DFT results

Q: What does HSE06 give for AlPt2In (space group Cmcm)?
A: The computed band gap E_g is 0.0 eV.

Task: estimate the LDA result for VInAsF6 (space group P3) (keeping the VInSbF6 lattice).
Answer: computed band gap E_g 1.0 eV

Q: What does r2SCAN+rVV10+SOC give for PbSnSSe (space group P2/m) (+0.8% biaxial strain in the (010) plane) (remark: doubtful: so small a gap may close between the k-points)?
A: The computed band gap E_g is 0.0 eV.

Task: estimate the HSE06 result for CsLiTeBrCl5 (space group P1).
Answer: computed band gap E_g 3.7 eV

Q: What does LDA give for GeSiC2 (space group R3m)?
A: The computed band gap E_g is 0.4 eV.

Task: estimate the r2SCAN+rVV10 result for Ga3AsN2 (space group Cmc21).
Answer: computed band gap E_g 1.7 eV

Q: What does revM06 give for MgHgTe2 (space group R3m)?
A: The computed band gap E_g is 2.5 eV.

Q: What does HSE06 give for KNaTeBrCl5 (space group P1)?
A: The computed band gap E_g is 3.7 eV.

Task: estimate the PBEsol+DMFT result for AlLaRu2Ge2 (space group P4mm).
Answer: computed band gap E_g 0.0 eV

Task: estimate the HSE06 result for RbMgAsBr3Cl3 (space group P1).
Answer: computed band gap E_g 4.1 eV

Q: What does TPSS give for HfCuNiAl (space group F-43m)?
A: The computed band gap E_g is 0.0 eV.

Q: What does HSE06 give for InPSTe3 (space group P1)?
A: The computed band gap E_g is 1.3 eV.

Q: What does DD-RSH-CAM give for SrPb3O4 (space group I4mm)?
A: The computed band gap E_g is 3.2 eV.

Q: What does LDA+SOC give for In2AuAg (space group Fm-3m)?
A: The computed band gap E_g is 0.0 eV.

Task: estimate the HISS+SOC result for Hf3C2 (space group R-3m).
Answer: computed band gap E_g 0.0 eV

Task: estimate the PBEsol result for InGa3PSb3 (space group P3m1) (-2% uniaxial strain along [1-100]).
Answer: computed band gap E_g 0.0 eV

Task: estimate the LDA result for Li3PSe4 (space group P-43m).
Answer: computed band gap E_g 1.8 eV

Task: estimate the N12-SX result for MgHg2Zn3Te6 (space group P3m1).
Answer: computed band gap E_g 1.1 eV

Q: What does r²SCAN give for MoW3 (space group Immm) (biaxially strained by +2% in the (010) plane, cell otherwise fixed)?
A: The computed band gap E_g is 0.0 eV.

In experiments on unstrained GeSe (Pnma), the band gap is 1.13 eV (single crystal, room-temperature absorption).
Q: What does HSE06 give for alpha-GeSe (biaxially strained by -1.5% in the (001) plane, cell otherwise fixed)?
A: The computed band gap E_g is 1.3 eV.

Q: What does evGW0@r2SCAN give for HgAl2Se2Te2 (space group C2)?
A: The computed band gap E_g is 2.3 eV.

Task: estimate the HSE06 result for Rb2InScS4 (space group P2/m) (on the lattice of Rb2YScS4).
Answer: computed band gap E_g 2.4 eV

Task: estimate the HSE06 result for Sc3CdGa2 (space group P4/mmm).
Answer: computed band gap E_g 0.0 eV

Task: estimate the M11 result for InBiO4 (space group P2/c) (remark: doubtful).
Answer: computed band gap E_g 6.4 eV

Experiment gives unstrained Cu2GeS3 (Cc) a band gap of 1.59 eV (exciton photoluminescence).
Task: estimate the EV93 result for monoclinic Cu2GeS3 (biaxial ε_∥ = +1.5%, (010) plane).
Answer: computed band gap E_g 0.4 eV

Experiment gives unstrained SiC (phase not stated) a band gap of 3.0 eV (indirect, at low temperature).
Q: What does HSE06 give for SiC (space group P42/mnm) (biaxial ε_∥ = +1.6%, (001) plane)?
A: The computed band gap E_g is 3.0 eV.

Q: What does PBEsol+SOC give for Li2BeSnTe4 (space group I-4)?
A: The computed band gap E_g is 0.8 eV.

Experimentally, GaAl3N4 (alloy, P63mc) has a band gap of 5.2 eV (film, doped, 295 K, photoluminescence).
Q: What does HSE06 give for GaAl3N4 (space group Cm) (biaxial ε_∥ = -1%, (001) plane)?
A: The computed band gap E_g is 5.0 eV.

Q: What does HISS give for LaAg2Ga2 (space group I4/mmm)?
A: The computed band gap E_g is 0.0 eV.

Task: estimate the HISS result for Rh3Cu6In2Sn (space group C2/m).
Answer: computed band gap E_g 0.0 eV

Q: What does WC give for ScRhZnCd3 (space group R3m) (remark: doubtful: the gap is so narrow that the bands may be crossed or inverted)?
A: The computed band gap E_g is 0.1 eV.

Q: What does vdW-DF2 give for TaAs (space group I41md) (+3% shear strain between [001] and [110])?
A: The computed band gap E_g is 0.0 eV.